Calculations on BaCu₂Se₂ (I4₁/amd) with LC-ωPBE yield a calculated Eg^dir of 7.281 eV. In the lab, BaCu2Se2 (Pnma) shows a band gap of 1.63 eV (diffuse reflectance).